Calculated properties

With r²SCAN+D4, we obtain for a neutral N vacancy (site 1 of 3) in InAl2N3 (Cc) (36-atom cell) a calculated largest E_g near the Fermi energy of 2.575 eV and a calculated HOMO-LUMO energy gap ΔE_HL of 0.000 eV. With HISS, we obtain for orthorhombic Mg25Mn2Se27 (Imm2) (closely spaced impurity pair) a calculated largest E_g near the Fermi energy of 3.654 eV, a calculated HOMO-LUMO energy gap ΔE_HL of 3.654 eV, a total spin magnetic moment of the cell of 10 μB and a maximum spin magnetic moment on a single atom of 4.602 μB. Calculations on an Ir(Mg) center in post-perovskite MgGeO3 (Cmcm) (site fraction 1/6) with HSE06 yield a calculated largest E_g near the Fermi energy of 1.632 eV, a calculated HOMO-LUMO energy gap ΔE_HL of 1.366 eV, a total spin magnetic moment of the cell of 1 μB and a maximum spin magnetic moment on a single atom of 0.758 μB. In the lab, undoped MgGeO3 (Pbca) shows an optical gap of 5.68 eV (polycrystal, 295 K, diffuse reflectance). Calculations on a H(O) center (3-fold site) in orthorhombic LaInO3 (site fraction 1/24) with BLYP yield a calculated largest E_g near the Fermi energy of 3.086 eV and a calculated HOMO-LUMO energy gap ΔE_HL of 0.000 eV. With HSE06, we obtain for monoclinic ScIn2Ga2N5 (Cm) a calculated largest E_g near the Fermi energy of 2.172 eV and a calculated HOMO-LUMO energy gap ΔE_HL of 2.172 eV. Calculations on an As(O) center (3-fold site) in M-YTaO4 (site fraction 1/16) with r2SCAN (remark: doubtful) yield a calculated largest E_g near the Fermi energy of 1.083 eV. In experiments on undoped YTaO4 (C2/c), the band gap is 5.0 eV (transmittance). With HSE06, we obtain for a Sb(Hg) center in tetragonal MgHgZn2Te4 (I-4) (site fraction 1/4) a calculated largest E_g near the Fermi energy of 0.641 eV and a calculated HOMO-LUMO energy gap ΔE_HL of 0.000 eV. Calculations on Si substituting for Ga (next to 1 As and 3 Sb) in InGa3As3Sb (P3m1) (1 in 12) with HSE06 yield a calculated largest E_g near the Fermi energy of 0.370 eV and a calculated HOMO-LUMO energy gap ΔE_HL of 0.000 eV. With HSE06, we obtain for an Al(Zn) center (site 1 of 2) in trigonal MgBeZn2Te4 (P3m1) (site fraction 1/8) a calculated largest E_g near the Fermi energy of 2.117 eV and a calculated HOMO-LUMO energy gap ΔE_HL of 0.000 eV. With r²SCAN+D3(BJ)-ATM, we obtain for triclinic Bi3Sb9Se10Cl2Te6 (P1) (large pair separation) a calculated largest E_g near the Fermi energy of 0.487 eV and a calculated HOMO-LUMO energy gap ΔE_HL of 0.000 eV. Calculations on geikielite (MgTiO3) (R-3) with DD-r²SCANH yield a calculated largest E_g near the Fermi energy of 6.173 eV and a calculated HOMO-LUMO energy gap ΔE_HL of 6.173 eV. When it is measured, the band gap is 3.7 eV (geikielite). Calculations on a neutral V-on-Ag antisite in KAg2VO4 (I-42m) (32-atom cell) with DD-RSH-CAM (remark: doubtful) yield a calculated largest E_g near the Fermi energy of 1.014 eV. With M08-SO, we obtain for monoclinic Cu2Ti3O8 (C2/m) (remark: not the ground state) a calculated largest E_g near the Fermi energy of 7.234 eV, a calculated HOMO-LUMO energy gap ΔE_HL of 7.234 eV and a maximum spin magnetic moment on a single atom of 0.834 μB. Calculations on a neutral O(i) center in rhombohedral LiScPb2O6 (R3) (40 atoms/cell) with B3PW91 yield a calculated largest E_g near the Fermi energy of 2.128 eV and a calculated HOMO-LUMO energy gap ΔE_HL of 2.128 eV. With HSE12, we obtain for an In(Cd) center (site 2 of 4) in trigonal Cd4Zn2S3Te3 (P3m1) (site fraction 1/12) a calculated largest E_g near the Fermi energy of 0.547 eV and a calculated HOMO-LUMO energy gap ΔE_HL of 0.000 eV. Calculations on tetragonal NaZnAsO4 (I-4) with LDA yield a calculated largest E_g near the Fermi energy of 2.973 eV and a calculated HOMO-LUMO energy gap ΔE_HL of 2.973 eV. With r²SCAN50, we obtain for a Cd(Na) center (site 2 of 2) in rhombohedral Na2LiScCl6 (R3) (site fraction 1/6) a calculated largest E_g near the Fermi energy of 4.170 eV, a calculated HOMO-LUMO energy gap ΔE_HL of 3.599 eV, a total spin magnetic moment of the cell of 1 μB and a maximum spin magnetic moment on a single atom of 0.413 μB. With HSE06, we obtain for Ir substituting for Bi in rhombohedral BiAlO3 (25% Ir) a calculated largest E_g near the Fermi energy of 3.382 eV and a calculated HOMO-LUMO energy gap ΔE_HL of 3.382 eV. With DD-RSH-CAM, we obtain for antiferrodistortive SrTiO3 a calculated largest E_g near the Fermi energy of 4.220 eV and a calculated HOMO-LUMO energy gap ΔE_HL of 4.220 eV. Experimentally, it has a band gap of 3.25 eV (perovskite, single crystal, 8 K, time-gated photoluminescence). With HSE06, we obtain for rhombohedral Al4PAsSb2 (R3m) a calculated largest E_g near the Fermi energy of 1.261 eV and a calculated HOMO-LUMO energy gap ΔE_HL of 1.261 eV. Calculations on Na3Bi (P-3c1) with HSE06 yield a calculated largest E_g near the Fermi energy of 0.204 eV and a calculated HOMO-LUMO energy gap ΔE_HL of 0.204 eV. In the lab, Na3Bi (P63/mmc) shows a band gap of 0.36 eV (film, 1 layer, 5 K, scanning tunnelling spectroscopy). With HSE06, we obtain for monoclinic Cd3PCl3 (Pm) a calculated largest E_g near the Fermi energy of 2.039 eV and a calculated HOMO-LUMO energy gap ΔE_HL of 2.039 eV. In the lab, Cd3PCl3 (phase not stated) shows an optical gap of 2.7 eV (UV-visible absorption). Calculations on a W(Lu) center (site 2 of 2) in monoclinic Lu2SiO5 (P2_1/c) (site fraction 1/8) with mBEEF yield a calculated largest E_g near the Fermi energy of 2.711 eV and a calculated HOMO-LUMO energy gap ΔE_HL of 1.598 eV. Experiment gives undoped Lu2SiO5 (C2/c) an optical gap of 6.6 eV (8 K). With HSE06, we obtain for rhombohedral TlSnCl3 (R-3) a calculated largest E_g near the Fermi energy of 4.218 eV and a calculated HOMO-LUMO energy gap ΔE_HL of 4.218 eV. Calculations on N substituting for O (site 6 of 6) in Sr2H3B5O11 (C2) (1 in 22) with M05 (remark: doubtful) yield a calculated largest E_g near the Fermi energy of 3.920 eV. Calculations on a Ti(Sn) center in stannite-type Ag2ZnSnS4 (site fraction 1/4) with PBE0 yield a calculated largest E_g near the Fermi energy of 2.428 eV and a calculated HOMO-LUMO energy gap ΔE_HL of 2.428 eV. Calculations on a Si(B) center (site 2 of 2) in rhombohedral Al5B2N7 (R3m) (x_Si = 12.5%) with HSE06 yield a calculated largest E_g near the Fermi energy of 2.979 eV and a calculated HOMO-LUMO energy gap ΔE_HL of 0.000 eV. With CAM-B3LYP, we obtain for monoclinic Cd4SiSe6 (Cc) a calculated largest E_g near the Fermi energy of 4.375 eV and a calculated HOMO-LUMO energy gap ΔE_HL of 4.375 eV. In the lab, it shows a band gap of 1.74 eV (single crystal, direct, photocurrent quantum yield spectra). Calculations on a neutral V(Zr) center in tetragonal ordered Zr0.5Ti0.5O2 (I4_1md) (36 atoms/cell) with vdW-DF-C09 (remark: doubtful: the moment doesn't fit the electron count, so bands are partly filled on this k-mesh) yield a calculated largest E_g near the Fermi energy of 1.768 eV and a calculated HOMO-LUMO energy gap ΔE_HL of 0.000 eV. In the lab, undoped Zr0.5Ti0.5O2 (alloy, Pbcn) shows a band gap of 3.65 eV (diffuse reflectance at room temperature). Calculations on orthorhombic Ag3VSe4 (Pmn2_1) with DD-RSH-CAM yield a calculated largest E_g near the Fermi energy of 1.287 eV and a calculated HOMO-LUMO energy gap ΔE_HL of 1.287 eV. With r²SCAN+rVV10, we obtain for an As(S) center (site 2 of 4) in monoclinic RbIn5S8 (C2/m) (x_As = 6.25%) a calculated largest E_g near the Fermi energy of 1.383 eV and a calculated HOMO-LUMO energy gap ΔE_HL of 0.000 eV. With r2SCAN, we obtain for Na4NpO5 (I4/m) (remark: doubtful) a calculated largest E_g near the Fermi energy of 1.893 eV.